Simulation summary

| Compound | Space group | System | experimental value | Functional | Remark | Result |
|---|---|---|---|---|---|---|
| ScZr3Si4 | No. 44 | (001)-plane biaxial strain: +2% | - | MACE-MPA-0 (machine-learned potential) | - | energy relative to the unstrained cell 13.65 meV/atom; mean in-plane stress, positive in tension 5.856 GPa |
| half-Heusler NbRuSb | No. 216 | - | - | PBE | - | calculated band gap 0.4 eV |
| W4GeSi7 | No. 6 | shear strain of +3.6% between the [100] and [010] directions | - | PBE | - | mean distance to the nearest neighbour 2.601 Å; shortest distance from W to its first shell of neighbours 2.590 Å; longest distance from W to its first shell of neighbours 2.709 Å |
| La3ReO8 | Cmcm | - | - | MACE-MPA-0+D3(BJ) (machine-learned potential) | without LO-TO splitting | highest zone-center phonon 802 cm-1 |
| anatase titania | - | uniaxial strain ∥ [001]: -2% | unstrained TiO2 (anatase, I41/amd): highest zone-centre phonon = 639 cm⁻¹ (powder, Raman) | PET-OMAD-S (machine-learned potential) | without LO-TO splitting | highest zone-center phonon 603 cm-1 |
| indium(III) arsenide (InAs) | No. 186 | constrained to the InSb lattice | unstrained InAs (phase not stated): band gap = 0.36 eV (300 K, thermal band gap) | r2SCAN | - | calculated band gap 0.0 eV |
| TlF | - | sheet | - | LDA | - | ionization potential 6.1 eV |
| Pb2ZrSnO6 | P4mm | - | - | LDA | - | calculated band gap 2.3 eV |
| CoPtPdNi | No. 6 | (001)-plane biaxial strain: +0.5% | - | PBEsol | - | magnetic moment 0.8 μB/atom |
| rocksalt hafnium mononitride | - | - | formation enthalpy = -88.24 kcal/mol (cubic) | LAK | - | formation energy -1.8 eV/atom |
| MgHfHg6 | P-6m2 | - | - | r2SCAN | - | lattice constant a 6.428 Å; lattice constant c 4.808 Å; density 13.57 g/cm³; mean distance to the nearest neighbour 3.009 Å; shortest distance from Hg to its first shell of neighbours 3.008 Å; longest distance from Hg to its first shell of neighbours 3.297 Å |
| Ba2HfO4 | I4/mmm | - | - | PBE | doubtful | shortest distance from Ba to its first shell of neighbours 2.693 Å |
| MoSeTe | - | sheet, -2.4% biaxial strain in its plane | - | MACE-MPA-0 (machine-learned potential) | - | energy relative to the unstrained cell 13.02 meV/atom; mean in-plane stress, positive in tension -2.581 N/m |
| Al2AsSb | No. 156 | uniaxial strain ∥ [0001]: +2% | - | PBE | - | energy relative to the unstrained cell 3.674 meV/atom; uniaxial stress, positive in tension 2.191 GPa |
| Hf3ZrO8 | No. 1 | (001)-plane biaxial strain: +1.5% | - | SCAN | - | hole mass (harmonic mean over directions) 1.774 m_e |
| La2AlTaO7 | No. 65 | - | - | RPBE | - | electron effective mass 0.29 m_e |
| Mg4CdSe5 | No. 160 | - | - | r2SCAN | - | formation energy -1.3 eV/atom |
| ScNi6AsP3 | No. 187 | uniaxial strain ∥ [0001]: -2.4% | - | PBE | - | volume 12 Å³/atom |
| HgBe2S3 | No. 186 | - | - | MACE-MPA-0 (machine-learned potential) | - | bulk modulus 68 GPa |
| germanium monosulfide (GeS) | - | nanosheet | - | PBEsol | - | mean distance to the nearest neighbour 2.379 Å; height between the outermost atoms 2.411 Å; lattice constant a 3.748 Å; lattice constant b 3.991 Å; mean distance from the S site to its 3 nearest neighbours 2.470 Å |
| HgZnTe2 | No. 160 | - | - | PBEsol | - | lattice constant a 4.440 Å; lattice constant c 21.83 Å; density 6.968 g/cm³; mean distance to the nearest neighbour 2.676 Å |
| MnLa2Se2Te2 | - | nanosheet | - | HSE06 | - | largest spin moment on one atom 4.519 μB |
| wurtzite BAs | P63mc | - | BAs (cubic, F-43m): bulk modulus = 148 GPa | GFN1-xTB (tight binding) | - | bulk modulus 156 GPa |
| cobalt(II) chloride (CoCl2) | - | nanosheet | - | r2SCAN | - | magnetic moment 1.0 μB/atom |